Simulation summary

Q: What does DFT-r2SCAN give for MnAm2N3 in Immm?
A: The shear elastic modulus is 98 GPa and the modulus of elasticity is 245 GPa.

Q: What does r²SCANh give for CdMg28O32SnZn2 in I4/mmm?
A: The enthalpy of formation is -2.7 eV per atom.

Q: What does r²SCAN+rVV10 give for ZrAsTe in Immm?
A: The cell volume per atom is 24 Å3/atom.

Task: estimate the r²SCAN+rVV10 result for Bi8Br4CrS16Sb3 in C2/m.
Answer: cell volume per atom 24 Å3/atom

Task: estimate the DFT-PBEsol result for CoFeSi2 in P2_1.
Answer: density 6.65 g/cm3, ΔE vs. competing phases 9 meV per atom and density of states at the Fermi energy 0.22 per eV per atom

Q: What does DFT-r2SCAN give for O3ScY in Ibca?
A: The cell volume per atom is 13 Å3/atom.

Q: What does r²SCAN+rVV10 give for Ga3AlO6 in R-3?
A: The density is 5.93 g/cm3, the ΔE vs. competing phases is 12 meV per atom and the cohesive energy (E_coh) is 5.43 eV per atom.

Q: What does HSE06, as a correction to r²SCAN give for O9S2Zn3(001) surface in Cmcm (remark: from the mean of two faces 0.8 eV apart; about 1.7 eV more on a face of like energy)?
A: The depth of the HSE06 conduction band minimum below the vacuum level is 2.53 eV and the ionization energy (HSE06) is 8.13 eV.

Task: estimate the r²SCAN+rVV10 result for C2N2 in Pa-3.
Answer: enthalpy of formation 0.7 eV per atom

Task: estimate the HSEsol result for Al8In3Sb12Y in P1.
Answer: enthalpy of formation -0.3 eV per atom

Q: What does DFT-r2SCAN give for the (331) surface of La2Pd2O7 in Fd-3m (remark: may be polar)?
A: The E_surf is 1.3 J/m².

Task: estimate the the study of a defect (r²SCAN, against HSE06's band edges, with one trapped carrier's self-interaction removed) result for an In_C center in Ag2C2O6Zn in R-3.
Answer: mid-gap defect formation energy in the most favourable chemical-potential limit 3.02 eV

Q: What does r²SCAN, at 300 K with vibrations give for cubic BaSnO3 in Pm-3m?
A: The r2SCAN volume at 300 K including vibrational effects is 14.27 Å3/atom.
In the lab, it shows a volume of 13.87 Å³/atom (diffraction).

Q: What does DFT-r2SCAN give for MgO3Zr(11-26) surface in R3c?
A: The E_surf is 1.8 J/m².

Q: What does DFT-HSE06 give for Cs3Bi7Se12 in Cm?
A: The calculated Eg is 1.1 eV.

Q: What does DFT-r2SCAN give for the (11-21) surface of Sr2Pd12Ga7 in P-6?
A: The E_surf is 1.2 J/m².

Task: estimate the DFT-PBEsol result for Ba2Ge3Pd(012) surface in Fmmm.
Answer: workfunction 3.2 eV

Q: What does DFT-r2SCAN give for CoGaV6 in Pm-3?
A: The density is 7.03 g/cm3, the ΔE vs. competing phases is 37 meV per atom and the cohesive energy (E_coh) is 4.63 eV per atom.

Task: estimate the r²SCAN+rVV10 result for Al4CdP4Se(001) surface in Cm.
Answer: E_surf 1.0 J/m²

Task: estimate the RPBE result for chalcopyrite CuGaTe2(110) surface.
Answer: H adsorption energy (RPBE) 0.48 eV

Task: estimate the DFT-r2SCAN result for LaMgRh in Pnma.
Answer: magnetization M 0.0 μB per atom

Task: estimate the band alignment (HSE06, as a correction to r²SCAN) result for M-fergusonite O4SmTa(010) surface (remark: 4f levels left out).
Answer: HSE06 conduction band offset relative to cubic SiC 1.67 eV, Ev(cubic SiC) − Ev at the HSE06 level 1.78 eV and minimum band offset relative to cubic SiC at the most stable surface (HSE06) 1.67 eV

Q: What does DFT-r2SCAN give for Ir3Al4 in R-3m?
A: The calculated Eg is 0.0 eV.

Q: What does DFT-r2SCAN give for FO3STb in P2_1/m?
A: The enthalpy of formation is -2.8 eV per atom.

Q: What does DFT-r2SCAN give for AsHfNi in Pnma?
A: The bulk modulus B0 is 179 GPa.

Q: What does DFT-PBEsol give for AuBi3Ni in P2_1/m?
A: The density is 12.19 g/cm3, the ΔE vs. competing phases is 20 meV per atom and the density of states at the Fermi energy is 0.46 per eV per atom.

Q: What does r²SCAN+rVV10 give for HfTe4 in P2_1/m?
A: The density is 6.90 g/cm3 and the cohesive energy (E_coh) is 3.91 eV per atom.

Q: What does DFT-r2SCAN give for Ba7N8O16Ta8Zr in Pm?
A: The bulk modulus B0 is 160 GPa.

Q: What does r²SCAN+U give for Ge3Mn2O8 in P4_332?
A: The magnetization M is 0.0 μB per atom.

Task: estimate the r²SCAN+rVV10, against HSE06's band edges result for a Cu_Mg center in Mg5SeTe4 in P3m1.
Answer: donor ionisation energy (EC − ED) 2.58 eV, acceptor level position above Ev 0.83 eV and ionization energy of the deepest defect level, measured from the nearer band edge 0.83 eV

Task: estimate the the study of doping limits (r²SCAN, against HSE06's band edges) result for orthorhombic O3SrZr in Pnma.
Answer: n-type dopability limit below the conduction-band minimum (CBM) -0.37 eV and p-type dopability limit above the valence band edge 1.06 eV

Task: estimate the r²SCAN+rVV10 result for the (100) surface of Pb3Ti2O7 in I4/mmm (against: Si) (remark: the crystal distorts in a learned potential).
Answer: E_vac − E_VBM (semilocal DFT) 4.89 eV and electron affinity χ from a semilocal functional 3.12 eV